First-principles data

Ag2BiO3 in Pc
functional: DFT-PBEsol
remark: doubtful: it relaxed to a cell whose proportions differ from the given one's by over 8%
calculated electronic band gap: 0.57 eV
measured: Ag2BiO3 (Pnn2): optical gap 1.25 eV (roughly, at an unstated temperature, by spectroscopic ellipsometry, on a polycrystal)

orthorhombic CdTe₂Zn in Pmn2₁, +1% biaxial strain in the (001) plane
functional: GLLB-SC
calculated electronic band gap: 1.48 eV

cubic CoRu in Pm3̄m, on the lattice of CoFe
functional: DFT-PBE
net magnetic moment μ: 0.72 μ_B/atom

tetragonal As₂Co₂La in I4/mmm
functional: DFT (LDA)
density of states at the Fermi level: 0.552 states/eV per atom
spin polarization around the Fermi energy: -1.95 %
largest local spin magnetic moment μ_spin: 0.783 μB

tetragonal AsHg₂RbSe in I4̄m2
functional: MACE-MPA-0 (machine-learned potential)
remark: without LO-TO splitting
top zone-centre optical mode: 163 cm⁻¹

monoclinic O₄VW in P2₁/c, spins ferromagnetic
functional: vdW-DF-cx
electronic density of states near the Fermi level (within about 0.4 eV): 0.541 states/eV per atom
spin polarization around the Fermi energy: 9.49 %
largest local spin magnetic moment μ_spin: 0.900 μB

L12 InNi₃
functional: DFT-PBEsol
electronic density of states near the Fermi level (within about 0.2 eV): 1.017 states/eV per atom
mean Fermi velocity ⟨v_F⟩: 2.340 10⁵ m/s
spin polarization around the Fermi energy: -45.43 %
largest local spin magnetic moment μ_spin: 0.240 μB

rhombohedral Al₂LaS₆Y in R32
functional: HSE06@PBE
calculated lowest direct bandgap: 2.377 eV

Si3As4 in P-43m
functional: PET-OMat-S (machine-learned potential)
bulk modulus: 55 GPa

trigonal Al₃AuCo in P3m1, +1% uniaxial strain along [0001]
functional: DFT (LDA)
electronic density of states near the Fermi level (within about 0.2 eV): 0.226 states/eV per atom
strain energy per atom: 1.077 meV per atom
applied uniaxial stress (σ > 0 for tension): 2.393 GPa

4H-C, +0.8% uniaxial strain along [0001]
functional: SCC-DFTB (tight binding)
strain energy per atom: 1.567 meV per atom
applied uniaxial stress (σ > 0 for tension): 11.02 GPa

trigonal CGaSnV in P3m1
functional: PET-OMat-S (machine-learned potential)
atomic volume: 17.3 Å³/atom